Computed values

YCuSnSe2S [Cc], +1.2% biaxial strain in the (100) plane | r2SCAN meta-GGA | atomic volume 24 Å3/atom
Al3Bi2GaP2 [R3m], +1.5% (0001) biaxial strain | DFT (PBEsol) | atomic volume 26 Å3/atom
Sr2PbSnO6 (strontium lead tin oxide) [P21/c] | MACE-MPA-0 (machine-learned potential) | atomic volume 15 Å3/atom
In2O3 (indium oxide) [C2/m], -3% axial strain in the [100] direction | r2SCAN meta-GGA | atomic volume 12 Å3/atom; vs experiment: unstrained In2O3 (R-3c): volume 12.61 Å³/atom (diffraction)
NbIrCoAl [F-43m] | HSE06 hybrid DFT | atomic volume 14 Å3/atom
intermetallic TiIn [P4/mmm] | mBEEF | atomic volume 19 Å3/atom
Ge2S2SeTe [Cm] | r2SCAN+D3(BJ) | atomic volume 30 Å3/atom
PdPt2Sb2 [R-3m] | MS1 | atomic volume 19 Å3/atom
Zr4PtGe (zirconium platinum germanide) [I422] | r2SCAN meta-GGA | atomic volume 20 Å3/atom
CdHg3Te4 [R3m] | DFT (PBEsol) | atomic volume 34 Å3/atom
Mg3Ru [P63/mmc] | HSE06 hybrid DFT | atomic volume 17 Å3/atom
C2CsO2 [C2/m], +1.2% axial strain in the [010] direction | DFT (PBEsol) | atomic volume 19 Å3/atom
Ni2Ge (nickel germanide) [P63/mmc], -1% (0001) biaxial strain | MS-PBEl | atomic volume 11 Å3/atom
InAl4As4Sb [Imm2] | r2SCAN meta-GGA | atomic volume 25 Å3/atom
intermetallic ScFeGa5 [P4/mmm] | HISS | atomic volume 16 Å3/atom
CdCu2SSe3Sn [Cm] | DFT-LDA | atomic volume 23 Å3/atom
Cs2SrCdCl6 [Fm-3m], +0.8% biaxial strain in the (110) plane | r2SCAN meta-GGA | atomic volume 33 Å3/atom
CNVZr3 [Imm2] | DFT-LDA | atomic volume 15 Å3/atom
HfZrO4 (hafnium zirconium oxide) [Cmmm], at 9 GPa | PET-OMAD-S (machine-learned potential) | atomic volume 12 Å3/atom
intermetallic MgZr2Al [I4/mmm] | optB88-vdW | atomic volume 21 Å3/atom
Ca2SSe [P4/mmm] | SCAN | atomic volume 25 Å3/atom
chalcopyrite AlGaP2 | GFN1-xTB (tight binding) | atomic volume 22 Å3/atom
AsBr2Pb4Sb [P2/m] | r2SCAN+rVV10+SOC | atomic volume 32 Å3/atom
CdGaSbTe [R3m], +0.75% biaxial strain in the (0001) plane | DFT (PBEsol) | atomic volume 32 Å3/atom